DFT results

We ran DFT (PBEsol) on monoclinic Ni$_6$Ir$_2$GeSi$_3$ in Pm and found that its D$_{calc}$ is 10.61 g cm⁻³, its avg. NN distance r$_{NN}$ is 2.326 angstrom, its lattice parameter a is 5.168 angstrom, its lattice parameter b is 3.729 angstrom, its c is 7.254 angstrom and its conventional unit cell angle β is 90.36 deg. When TaW2Mo3C6 in P3m1 is calculated with MACE-MPA-0 (machine-learned potential), the modulus of rigidity (Hill average) is 164.2 GPa, the E$_{VRH}$ is 433.3 GPa, the stiffness matrix element C11 is 627.4 GPa, the stiffness matrix element C12 is 257.4 GPa, the stiffness matrix element C13 is 270.1 GPa and the stiffness matrix element C33 is 768.3 GPa. When Cd3SeTe2 in P-3m1 (at 1.5 GPa) is calculated with PW91 (remark: doubtful), the density of states within about 0.2 eV of the Fermi energy is 0.333 states/eV per atom. We ran AM05 on Ni6GeSi5 in Pmm2 (remark: doubtful: it includes the strain energy of another functional's geometry) and found that its formation energy from the elements is -0.53 eV atom⁻¹. When rhombohedral AlInPAs in R3m is calculated with PBEsol+D3(BJ), the formation energy from the elements is -0.28 eV atom⁻¹. We ran DFT (PBE) on tetragonal Sc$_2$AsPO$_8$ in I$\bar{4}$m2 (+1.5% equibiaxial strain in (001), other strain components zero) and found that its calculated energy band gap is 4.10 eV. We ran DFT (PBE) on rocksalt indium nitride (+1.6% [001] uniaxial strain) and found that its atomic volume is 13.1 A^3/atom. In experiments on unstrained InN (P63mc), the volume is 15.39 Å³/atom (diffraction). When trigonal Pb$_2$K$_2$CS in P3m1 is calculated with SevenNet-l3i5 (machine-learned potential), the formation energy from the elements is 0.15 eV atom⁻¹. We ran DFT-LDA on monoclinic MnI$_2$ (manganese(II) iodide) in C2/m (+1.6% [010] uniaxial strain) (remark: doubtful) and found that its CBM effective mass is 1.13 m0. We ran PET-MAD-S 1.6 (machine-learned potential) on orthorhombic TaGeSi in Fdd2 and found that its atomic volume is 15.1 A^3/atom. When PdTi3Ge2Si2 in Pm is calculated with SevenNet-0 (machine-learned potential) (remark: doubtful: it relaxed to a cell whose proportions differ from the given one's by over 8%), the atomic volume is 16.4 A^3/atom. We ran DFT (PBE) on hexagonal Mo$_2$NbCN$_2$ in P$\bar{6}$m2 (biaxially strained by +1% in the (11$\bar{2}$0) plane) and found that its calculated energy band gap is 0.00 eV. We ran HSE06@PBE on pyrite-type ruthenium disulfide in Pa$\bar{3}$ ([111] axis strained by -4.5%, remaining dimensions unchanged) and found that its calculated energy band gap is 1.46 eV. Measurements on unstrained RuS2 (Pa-3) find a band gap of 1.3 eV (single crystal, optical). We ran r2SCAN meta-GGA on CoNiC4 in R-3m and found that its density of states within about 0.2 eV of the Fermi energy is 0.513 states/eV per atom. When tetragonal Cd$_2$PbF$_6$ in I4/mmm (biaxially strained by -1.5% in the (001) plane) is calculated with DFT (PBEsol), the atomic volume is 14.3 A^3/atom. We ran PW91 on orthorhombic Ta$_3$WO$_8$ in Pmmm (constrained to the WV$_3$O$_8$ lattice) and found that its calculated energy band gap is 0.00 eV. We ran HSE06 hybrid DFT on HfZrMo2O8 in P2/m and found that its total magnetic moment per atom is 0.33 μB/atom. We ran PBE0@PBE on monoclinic WNa$_3$N$_3$ in Cc (biaxially strained by +0.5% in the (010) plane) and found that its calculated energy band gap is 3.50 eV. We ran rev-vdW-DF2 on an ultrathin sheet of SnO$_2$ (tin dioxide) (remark: without LO-TO splitting) and found that its highest-frequency Γ mode without LO–TO splitting is 518 cm^-1. We ran DFT (PBE) on an ultrathin sheet of GeS (germanium monosulfide) and found that its avg. NN distance r$_{NN}$ is 2.424 angstrom, its thickness between the outermost atoms is 2.564 angstrom, its lattice parameter a is 3.654 angstrom, its lattice parameter b is 4.469 angstrom and its average of the 3 shortest interatomic distances from the S site is 2.453 angstrom. We ran r2SCAN meta-GGA on orthorhombic Zn$_4$Se$_2$TeS in Pmm2 and found that its ΔE vs. I$\bar{4}$2m order is 4.306 meV atom⁻¹. We ran PBE+D3(BJ) on cubic diamond (carbon) (biaxially strained by +1% in the (001) plane) and found that its lowest zone-center optical phonon frequency (negative if imaginary) is 1280 cm^-1. When AuTe2I in Pmma is calculated with SCAN (remark: doubtful), the density of states within about 0.2 eV of the Fermi energy is 0.075 states/eV per atom. When rhombohedral Ga$_2$NP in R$\bar{3}$m is calculated with DFT (PBE), the density of states within about 0.2 eV of the Fermi energy is 0.269 states/eV per atom and the average Fermi velocity is 8.820 10⁵ m/s.